Computed values

crystal	space group	system	observed	functional	remark	result
Ti2CN	C2/m	+3% uniaxial strain along [100]	-	vdW-DF-cx	-	average DOS within approximately ±0.2 eV of the Fermi level 0.339 states/eV per atom
Heusler AlCo2Ti	No. 225	-	ordered moment = 0.35 μB (for Co)	DFT-LDA	-	average DOS within approximately ±0.2 eV of the Fermi level 0.802 states/eV per atom; mean Fermi velocity ⟨v_F⟩ 2.408 10⁵ m/s; spin polarisation near the Fermi level 18.50 %; largest atomic spin magnetic moment 0.314 Bohr magnetons
Pd5Zn3	No. 65	+3% biaxial strain in the (010) plane, other dimensions held	-	r2SCAN meta-GGA	-	average DOS within approximately ±0.2 eV of the Fermi level 0.342 states/eV per atom; direction-averaged in-plane stress σ_ip (positive for tension) 8.981 GPa
Al3Hf3NiPt2	No. 189	+2.4% uniaxial strain along [0001]	-	AM05+SOC	-	average DOS within approximately ±0.2 eV of the Fermi level 0.386 states/eV per atom
Fe2Pt6CuAg	Cm	-	-	WC	-	average DOS within approximately ±0.2 eV of the Fermi level 0.694 states/eV per atom; spin polarisation near the Fermi level -32.28 %; largest atomic spin magnetic moment 3.042 Bohr magnetons
FeO2Pd	No. 166	-	-	r2SCAN meta-GGA	doubtful: the cell may not be fully relaxed	average DOS within approximately ±0.2 eV of the Fermi level 0.531 states/eV per atom; mean Fermi velocity ⟨v_F⟩ 2.969 10⁵ m/s; spin polarisation near the Fermi level 13.70 %; largest atomic spin magnetic moment 3.910 Bohr magnetons
Pb2TcO4	I4/mmm	-	-	OFR2	-	average DOS within approximately ±0.2 eV of the Fermi level 0.301 states/eV per atom
Ta2WB6	R-3m	-	-	MS-PBEl	-	average DOS within approximately ±0.2 eV of the Fermi level 0.351 states/eV per atom